Calculated properties

crystal	symmetry	system	expt.	theory	remark	result
ZrNH(110)	F-43m	thickness t = 5.3 Å	-	r2SCAN+SOC	-	computed bandgap energy 1.44 eV
cobalt arsenide sulfide	Pmn2_1	-	CoAsS (Pca21): volume = 14.49 Å³/atom (diffraction)	PET-OMat-S (machine-learned potential)	-	cell volume per atom 15.0 Å³ per atom
Ag2InSe2S	Cc	Cd substituting for In, 1 in 6	-	N12	doubtful: it includes the strain energy of another functional's geometry	ΔE_sub 0.90 eV
CaMnFeGe2	I-4m2	-	-	LDA	-	mean density of states in a window of roughly ±0.2 eV centred on E_F 0.681 states/eV per atom; DOS spin polarization near E_F -33.87 %; maximum local spin moment 2.052 μ_B
K2NaInP2	C2/c	point defect Vac_{K}^{×}, cell size N_atoms = 24	-	GGA-PBEsol	-	average outward breathing displacement of the defect's nearest neighbours -0.062 angstrom; largest displacement of a host atom 0.267 angstrom
InSnTe	R-3m	freestanding sheet, 1-layer	-	HSEsol	-	computed bandgap energy 0.78 eV
SnSi	P2_1	-	-	r2SCAN+rVV10	doubtful: it includes the strain energy of another functional's geometry	mixing enthalpy (reference states: Si and Sn, both in space group P43212) 117.9 meV/atom
Ga2Al2N3As	Cm	neutral Ga vacancy (site 4 of 4), 32-atom cell	-	HSE	-	mean density of states in a window of roughly ±0.4 eV centred on E_F 0.029 states/eV per atom
ZrPS	C2/m	-	-	LDA	-	mean density of states in a window of roughly ±0.4 eV centred on E_F 0.196 states/eV per atom
AgCu2GaS4(010)	Pmn2_1	thickness t = 12.7 Å	-	GGA-PBEsol	-	vacuum work function 5.58 eV
SrMoF6	I4/m	-	-	r²SCAN	-	DOS spin polarization near E_F 100 %; maximum local spin moment 1.741 μ_B
Zr2Ti3Si4	P2_1/c	point defect Ga_{Si} (next to 1 Si, 5 Ti and 3 Zr), 1 in every 16 substituted	-	OFR2	-	mean density of states in a window of roughly ±0.4 eV centred on E_F 0.650 states/eV per atom
HfZrTiS4Se2	Cm	-	-	HSE06+D3	-	cell volume per atom 22.8 Å³ per atom
Cd2Hg2SeTe3	Amm2	neutral Te-on-Cd antisite (next to 2 Se and 2 Te), 32-atom cell	-	HLE17	-	net magnetic moment of the simulation cell (spin only) 2.001 μ_B; maximum local spin moment 0.698 μ_B
RuCo3Ge3Si	R3	neutral Si-on-Ru antisite, 32-atom cell, from the pure elements	-	r2SCAN+rVV10	doubtful: it includes the strain energy of another functional's geometry	formation energy 3.56 eV
VMoSi(10-10)	P-62m	thickness t = 5.7 Å	-	r2SCAN+SOC	doubtful: it includes the strain energy of another functional's geometry	surface energy 2.63 J m⁻²